[PET-OMAD-S (machine-learned potential)] Al₂CuTa in #123: volume per atom = 15 Å³ per atom
[PBEsol] CoBa₂O₃ in #71: volume per atom = 16 Å³ per atom
[HSE06] Sc2CF2 in P-3m1: volume per atom = 13 Å³ per atom
[PBEsol] anticotunnite Li₂O: volume per atom = 8 Å³ per atom; vs observed: Li2O (Fm-3m): volume = 8.26 Å³/atom (diffraction)